Computed values

Sb3Ga2P4As in R3m, rhombohedral | LAK | density of states within about 0.2 eV of the Fermi level 0.147 states/eV per atom
Sn2CdSeTe2 in P3m1, trigonal | SevenNet-0 (machine-learned potential) | formation energy -0.4 eV/atom
GaB2N3 in P3m1, trigonal | MS2 (remark: doubtful: it includes the strain energy of another functional's geometry) | formation energy -0.5 eV/atom
Ag6BiSbO8 in P2, monoclinic | PBEsol | density 8.165 g/cm³ | mean distance to the nearest neighbour 2.132 Å | lattice constant a 5.582 Å | lattice constant b 7.161 Å | lattice constant c 5.746 Å | β of the conventional cell 101.7 °
Cs2AgInCl6 double perovskite in Fm-3m, cubic | HSE06@PBE | computed band gap 2.4 eV
Ba2ZrTiO6 in P4/mmm, +1.2% uniaxial strain along [100] | LDA | lattice constant c 4.070 Å | density 6.301 g/cm³ | mean distance to the nearest neighbour 2.163 Å | shortest distance from Ti to its first shell of neighbours 1.965 Å | longest distance from Ti to its first shell of neighbours 2.035 Å | mean transverse strain -0.289 %
ZrTi3Mo4Si8 in C2, monoclinic, [100] axis strained uniaxially by -0.75% | PBEsol | longest distance from Mo to its first shell of neighbours 2.977 Å | mean transverse strain 0.276 %
BaCaTi2O6 in P4mm, tetragonal | SevenNet-l3i5 (machine-learned potential) (remark: without LO-TO splitting) | highest zone-center phonon 823 cm-1
W3MoTe8 in Imm2 | rev-vdW-DF2 | volume 25 Å³/atom
Sn2GeSi in R3m, rhombohedral | PBE | density of states within about 0.2 eV of the Fermi level 0.193 states/eV per atom | mean Fermi velocity 5.042 10⁵ m/s
AlSb in P4/mmm, tetragonal | PET-OMat-S (machine-learned potential) | formation energy 0.3 eV/atom [measured: AlSb (cubic, F-43m): formation enthalpy = -50.2 kJ/mol (298 K)]
Ge2SbGaTe5 in P3m1, trigonal, (0001) biaxial strain, ε = -1.6% | rev-vdW-DF2 | strain normal to the (0001) plane 1.743 %
RuPtNiAl3 in P4mm, tetragonal | MACE-MPA-0 (machine-learned potential) | shear modulus (Hill average) 76.40 GPa | Young's modulus (Hill average) 202.0 GPa | elastic constant C11 260.5 GPa | elastic constant C12 149.5 GPa | elastic constant C13 154.3 GPa | elastic constant C33 264.4 GPa
B2 NbRu | PBE | volume 16 Å³/atom [measured: volume = 16.14 Å³/atom (diffraction)]
Pt2PdNiGe4 in Pm, monoclinic | PBE | formation energy -0.4 eV/atom
HfTe2, freestanding sheet | LDA (remark: doubtful) | density of states within about 0.2 eV of the Fermi level 0.300 states/eV per atom